Simulation summary

Calculations on In2Ga2PAs3 (space group P3m1) (at 4 GPa) with DFT-r2SCAN (remark: without LO-TO splitting) yield a highest phonon wavenumber at q = 0 (without LO–TO splitting) of 350 cm^-1. With DFT-r2SCAN, we obtain for Al$_{5}$Ga$_{3}$As$_{4}$Sb$_{4}$ (space group R3m) (remark: without LO-TO splitting) a highest phonon wavenumber at q = 0 (without LO–TO splitting) of 374 cm^-1. With DFT-PBEsol, we obtain for ScCa$_{2}$IO$_{6}$ (space group R3) (remark: without LO-TO splitting) a highest phonon wavenumber at q = 0 (without LO–TO splitting) of 647 cm^-1. Calculations on Ga$_{7}$Pd (space group Fm$\bar{3}$m) with PET-OMAD-S (machine-learned potential) (remark: without LO-TO splitting) yield a highest phonon wavenumber at q = 0 (without LO–TO splitting) of 174 cm^-1. Calculations on LuO$_{2}$ (space group P$\bar{1}$) with DFT-PBEsol (remark: without LO-TO splitting) yield a highest phonon wavenumber at q = 0 (without LO–TO splitting) of 963 cm^-1. With LDA+U, we obtain for cubic ZnSe (under uniaxial strain of +2.25% in the [110] direction, other dimensions fixed) (remark: without LO-TO splitting) a highest phonon wavenumber at q = 0 (without LO–TO splitting) of 214 cm^-1. Experiment gives unstrained ZnSe (zinc blende, F-43m) a highest zone-centre phonon of 205 cm⁻¹ (powder, 300 K, Raman scattering). Calculations on Au$_{4}$MnHf (space group P4/mmm) with MACE-MPA-0 (machine-learned potential) (remark: without LO-TO splitting) yield a highest phonon wavenumber at q = 0 (without LO–TO splitting) of 182 cm^-1. With BLYP, we obtain for La$_{2}$MgCa (space group Fm$\bar{3}$m) (remark: without LO-TO splitting) a highest phonon wavenumber at q = 0 (without LO–TO splitting) of 164 cm^-1. Calculations on CuZn$_{3}$ (space group I4/mmm) (lattice fixed to that of Au$_{3}$Cu) with DFT-PBEsol (remark: without LO-TO splitting) yield a highest phonon wavenumber at q = 0 (without LO–TO splitting) of 125 cm^-1. With DFT-r2SCAN, we obtain for ZnGaAlS2O2 (space group C2) (+2% biaxial strain in the (001) plane, other dimensions held) (remark: without LO-TO splitting) a highest phonon wavenumber at q = 0 (without LO–TO splitting) of 683 cm^-1. Calculations on Hf$_{4}$CN (space group Cmmm) with DFT-r2SCAN (remark: without LO-TO splitting) yield a highest phonon wavenumber at q = 0 (without LO–TO splitting) of 631 cm^-1. With DFT-HSE06, we obtain for HfS$_{2}$ (space group Pnma) (remark: without LO-TO splitting) a highest phonon wavenumber at q = 0 (without LO–TO splitting) of 373 cm^-1. In the lab, HfS2 (1T, P-3m1) shows a highest zone-centre phonon of 337.4 cm⁻¹ (single crystal, 300 K, Raman scattering).